DFT results

Task: estimate the DFT (r2SCAN) result for Hf2AlSi2 (Immm) (+1.6% (010) biaxial strain).
Answer: cell volume per atom 17 Å^3/atom

Task: estimate the DFT (r2SCAN) result for ZrIrP (F-43m).
Answer: cell volume per atom 18 Å^3/atom

Q: What does rVV10 give for SeAt (P-1)?
A: The cell volume per atom is 42 Å^3/atom.

Task: estimate the DFT (r2SCAN) result for Cs2TlVSe4 (I-42m).
Answer: cell volume per atom 36 Å^3/atom

Q: What does DFT (LDA) give for La4C4S3O (Cm)?
A: The cell volume per atom is 20 Å^3/atom.

Q: What does DFT (r2SCAN) give for InB4N5 (Imm2) (at 4.5 GPa)?
A: The cell volume per atom is 7 Å^3/atom.

Q: What does Stillinger-Weber (force field) give for Cd5SSe3Te (R3m) (-2.4% [11-20] uniaxial strain)?
A: The cell volume per atom is 28 Å^3/atom.

Task: estimate the PET-MAD-S 1.6 (machine-learned potential) result for MgPb2SnTe4 (P2/m).
Answer: cell volume per atom 32 Å^3/atom

Q: What does r²SCAN+SOC give for cadmium carbodiimide (CdCN2) (R-3m)?
A: The cell volume per atom is 9 Å^3/atom.

Q: What does r²SCAN+rVV10 give for CrMoCo8 (P4/m) (remark: doubtful)?
A: The cell volume per atom is 11 Å^3/atom.

Q: What does rev-vdW-DF2 give for Al2TeS4 (C2/m)?
A: The cell volume per atom is 23 Å^3/atom.

Q: What does PET-OMat-S (machine-learned potential) give for Ti6PdAs2 (P-62m)?
A: The cell volume per atom is 16 Å^3/atom.

Task: estimate the DFT (r2SCAN) result for KLi2P (Fm-3m).
Answer: cell volume per atom 18 Å^3/atom

Task: estimate the GAM result for pyrochlore calcium pyrotantalate (under an applied pressure of 5 GPa).
Answer: cell volume per atom 13 Å^3/atom
In the lab, Ca2Ta2O7 (Fd-3m) at ambient pressure shows a volume of 12.67 Å³/atom (diffraction).

Task: estimate the TM result for MgMnCo2 (P4/mmm) (-2.25% (001) biaxial strain).
Answer: cell volume per atom 12 Å^3/atom

Q: What does DFT-PBEsol give for Pb2SnCdSe4 (Pm)?
A: The cell volume per atom is 30 Å^3/atom.